Computed values

KLa2MnO5 (Immm), spins 120° spiral | DFT-PBEsol | density of states within about 0.4 eV of the Fermi level: 0.246 states/eV per atom | largest spin moment on one atom: 3.069 μB | energy relative to the parallel start: 92.30 meV per Mn atom
MnN2Se2 (P-3m1), -1.5% biaxial strain in the (0001) plane | r²SCAN+rVV10 | net moment: 0.60 μB per atom
MgHgZn8Se6Te4 (C2) | DFT-PBEsol | volume: 25.5 Å³ per atom
CuGaCl4 (I-4) | WC | volume: 24.3 Å³ per atom [expt.: CuGaCl4 (P-42c): volume 24.90 Å³/atom (288 K, diffraction)]
MgPb3Se2Te2 (Cmmm) | DFT-HSE06 | theoretical band gap: 0.73 eV
Mg4RuZn3 (P4/mmm) | BEEF-vdW | volume: 17.6 Å³ per atom
Sc6FeSe2 (P-62m) | DFT-r2SCAN | density of states within about 0.2 eV of the Fermi level: 1.012 states/eV per atom
Au4Sn2BiSb (Cccm) | PET-MAD-S 1.6 (machine-learned potential) | transverse speed of sound in a polycrystal: 0.973 km/s | elastic Debye temperature: 114.7 K
V4TaC5 (I4/m) | DFT (LDA) (remark: doubtful: it includes the strain energy of another functional's geometry) | energy of formation: -0.56 eV per atom
Co4Ni (Immm), +1.6% biaxial strain in the (100) plane | BEEF-vdW | net moment: 1.47 μB per atom
C5H6N2O4 (P-1), at 3 GPa | r²SCAN+D3(BJ)-ATM (remark: doubtful) | hole mass (harmonic mean over directions): 7.931 m_e
C10H14O4Pt (P-1), +1% biaxial strain in the (001) plane | DFT-HSE06 | mean electron mass: 2.70 electron masses
Ta2HfVC3 (Cm) | PET-OMat-S (machine-learned potential) | bulk modulus: 218 GPa
Cr3B4 (Immm) | MACE-MPA-0 (machine-learned potential) | energy of formation: -0.47 eV per atom [expt.: formation enthalpy -281.2 kJ/mol (orthorhombic, 298 K)]
Sr2CoO3Cl (P4/nmm), spins alternating (100) planes | DFT-PBEsol | volume: 14.9 Å³ per atom [expt.: Sr2CoO3Cl (P4/nmm): volume 15.22 Å³/atom (diffraction)]
C8H8BrNO2 (P21) | r²SCAN+D3(BJ) | shortest distance from O to its first shell of neighbours: 1.227 Å | longest distance from O to its first shell of neighbours: 1.436 Å